Simulation summary

ordered HfS0.5Te1.5 in Pm, P substituting for Te (P_{Te}) (site 2 of 3), substituted fraction x = 1/12; DFT (r2SCAN); average DOS within approximately ±0.4 eV of the Fermi level 0.198 states/eV per atom
hexagonal perovskite Ba3LaRu2O9; r²SCAN+rVV10; maximum site-projected spin moment 0.872 μ_B [measured: ordered moment 1.4 μB (6-layer polytype, for Ru, 1.6 K, neutron powder diffraction)]
Pd7B3 in P6_3mc, P substituting for B (P_{B}), substituted fraction x = 1/12; r²SCAN+D3(BJ)-ATM; average DOS within approximately ±0.4 eV of the Fermi level 0.322 states/eV per atom
SrTaF7 (010) in P2_1/m, film 3.6 angstroms in thickness; DFT-LDA; calculated bandgap 5.64 eV
Pd4Cu3Ga2, (10-10) surface slab, approximately 7 Å thick, indexed in the unit cell of the ordered structure; DFT (r2SCAN); calculated bandgap 0.00 eV
Ta2CrMo2Fe in C2/m; DFT (PBEsol); D_calc 12.31 g/cm3; mean NN distance 2.618 angstrom; lattice constant a 8.531 angstrom; lattice parameter b 5.042 angstrom; c-axis length 5.036 angstrom; conventional-cell β 124.5 °
LaZn3Ge in Fmm2; DFT (PBEsol); Debye temperature from elastic constants 341.2 K
YLuTa2O8 in C2; vdW-DF-C09; calculated width of the largest electronic gap close to E_F 3.978 eV; calculated gap between the highest occupied and lowest unoccupied levels 3.978 eV
ordered Mg0.25Cd0.75S0.75Se0.25 (010) in Cm, film 4.1 angstroms in thickness; DFT (PBEsol); electron affinity 3.75 eV
Ba4Zn2PNAs2 in Pm; r²SCANh (remark: doubtful: it includes the strain energy of another functional's geometry); mixing enthalpy with respect to P21/m Ba2ZnNAs and P21/m Ba2ZnPAs 17.18 meV/atom
Ru3Ir2Ni (11-20) in P3m1, film 6.7 angstroms in thickness; DFT (PBEsol); work function φ 4.73 eV
Ag5Cu4 in P-3m1, neutral missing Cu atom (V_{Cu}) (next to 3 Ag and 9 Cu), Cu-rich environment, 36 atoms per supercell; DFT (PBEsol); energy of formation 1.01 eV
NbPb2 in Fddd; DFT (PBEsol); Debye temperature from elastic constants 224.6 K
Co11NiZn4C2 in I4mm; optPBE-vdW (remark: doubtful: it includes the strain energy of another functional's geometry); mixing enthalpy with respect to P4/mmm Ni6Zn2C and P4/mmm Co6Zn2C 2.739 meV/atom
Rb5RaK4Cu2Sb4 in Cm, well-separated dopants; hybrid DFT (HSE06); calculated width of the largest electronic gap close to E_F 1.224 eV
MgAgCu2 in I-4m2, (100) surface, 3.8 Å film; hybrid DFT (HSE06) (remark: doubtful); work function φ 3.72 eV
CrAsS4 in C2/m; PBEsol+DMFT; largest paramagnetic-state d-shell local moment at long times 3.071 μ_B; largest instantaneous d-electron local moment 3.290 μ_B
Mg2CdZnO4 in I-42m, Cu substituting for Cd, 1 in 8; HSEsol; calculated gap between the highest occupied and lowest unoccupied levels 2.716 eV; total spin magnetic moment of the cell 1 μ_B; maximum site-projected spin moment 0.772 μ_B
ZrCr3Mo3P4 in P-6m2; PBEsol+DMFT; calculated bandgap 0.00 eV
Mn2CoAl in F-43m, Ag substituting for Mn (Ag_{Mn}) (next to 4 Co and 4 Mn), substituted fraction x = 1/16; r²SCAN+rVV10 (remark: doubtful: the moment doesn't fit the electron count, so bands are partly filled on this k-mesh); total spin magnetic moment of the cell 58.6 μ_B; maximum site-projected spin moment 3.587 μ_B
SrNi5P2 (010) in Immm, film 12.9 angstroms in thickness; DFT (r2SCAN); calculated bandgap 0.00 eV
Ga5NAs4 in Imm2; SG4; average DOS within approximately ±0.4 eV of the Fermi level 0.035 states/eV per atom
AuCu2 in P6_3/mmc, neutral missing Cu atom (V_{Cu}) (12-fold site), Cu-rich environment, 36 atoms per supercell; PET-MAD-S 1.6 (machine-learned potential); energy of formation 0.51 eV
Sr5AgO6 (010) in C2/m, film 5.3 angstroms in thickness; DFT (r2SCAN); average DOS within approximately ±0.2 eV of the Fermi level 0.311 states/eV per atom